DFT results

formula & symmetry & case & functional & remark & result & expt. \\
\hline
N₂H₈AtCl & F4̄3m & - & PBEsol & - & orientationally averaged electronic relative permittivity εr,∞ 3.429; long-wavelength refractive index n∞ averaged over polarisation directions 1.852; birefringence (ne − no) 0.000 & - \\
ZrPtCu₂ & Cmcm & - & HSE06 & - & DOS near EF (about ±0.2 eV) 0.410 states/eV per atom & - \\
CuMoO4-III & P-1 & -4.5% biaxial strain in the (010) plane & HLE17 & not the ground state & maximum spin magnetic moment on a single atom 0.587 μ_B & - \\
PbCdBr2I2 & C2/m & +3.38% shear strain between [010] and [001] & r2SCAN+D3(BJ) & - & theoretical minimum direct band gap 3.269 eV & - \\
Ga₂Al₂AsSb₃ & P3m1 & - & vdW-DF3-opt2 & - & cell volume per atom 27.9 Å³ per atom & - \\
alpha-stannous sulfide & Pnma & (001)-plane biaxial strain: -0.75% & CAM-B3LYP & - & theoretical minimum direct band gap 4.296 eV & unstrained SnS (orthorhombic layered, Pnma): smallest direct gap = 1.33 eV (single crystal, 300 K, spectroscopic ellipsometry) \\
ScRh₃ & Pm3̄m & - & r2SCAN & - & electrical resistivity at 300 K 14.3 μΩ-cm & - \\
TiMoAl & P6₃/mmc & - & LDA & - & DOS near EF (about ±0.2 eV) 0.567 states/eV per atom & - \\
LaLu3O6 & Pmn21 & - & r2SCAN & - & cell volume per atom 12.9 Å³ per atom & - \\
AlGe2Sb & I-42d & +1.6% biaxial strain in the (001) plane & CHGNet 0.3.0 (machine-learned potential) & doubtful: it relaxed to a cell whose proportions differ from the given one's by over 8% & E_strain 0.580 meV/atom; average in-plane stress (tensile positive) 0.188 GPa & - \\
Ti₅Ta & P6̄2m & - & r2SCAN & - & cell volume per atom 17.5 Å³ per atom & - \\
InAlSe₂ & Cc & - & LDA & doubtful: it includes the strain energy of another functional's geometry & heat of formation -0.64 eV/atom & - \\
ZrTaAg & P4/nmm & - & rev-vdW-DF2 & - & heat of formation -0.07 eV/atom & - \\
Sn2TaSe4Te2 & C2/m & -0.5% biaxial strain in the (001) plane & rVV10 & - & unit-cell parameter a 13.97 Å; unit cell dimension b 3.801 Å; lattice parameter c 9.686 Å; density 6.472 g/cm^3; avg. NN distance rNN 2.725 Å; shortest center-to-vertex distance in the Se coordination polyhedron 2.641 Å & - \\
B11 TiAu & - & strained +3.38% in shear between [110] and [001] & PET-OMat-S (machine-learned potential) & - & lowest optical phonon frequency at Γ (imaginary shown as negative) 92.87 cm^-1 & - \\
Nb₆BiSb & Pm3̄ & - & PET-OMAD-S (machine-learned potential) & - & compression modulus 163 GPa & - \\
HfTaCu & P4/mmm & - & PET-OMat-S (machine-learned potential) & - & Hill shear modulus 50.99 GPa; VRH Young's modulus 136.8 GPa; C11 194.8 GPa; C12 103.8 GPa; C13 127.6 GPa; C33 189.8 GPa & - \\
Au3NbTe4 & P-43m & - & r2SCAN & - & directionally averaged hole effective mass (harmonic mean) 0.305 mₑ & - \\
CrAu3 & Pm-3m & - & r2SCAN & without LO-TO splitting & highest optical phonon frequency at Γ 177 cm^-1 & - \\
In₃GaAl₂As₆ & Pmm2 & - & PBEsol & without LO-TO splitting & highest optical phonon frequency at Γ 342 cm^-1 & - \\
NaTl2TaO4 & Cm & - & PBEsol & - & heat of formation -1.83 eV/atom & - \\
Au₅Ag & Cmmm & - & PBEsol & - & cell volume per atom 16.9 Å³ per atom & - \\
Sr₂Cu₃O₅ & Cmmm & - & r2SCAN+rVV10 & - & cell volume per atom 13.0 Å³ per atom & - \\
Al₄HfZrN₄ & P2/m & - & HSE06+D3(BJ) & doubtful: differences from other cells or methods may come from unequal k-meshes, smearings or other settings & highest phonon frequency at q = 0 for the cell used in the calculation 665.0 cm^-1 & - \\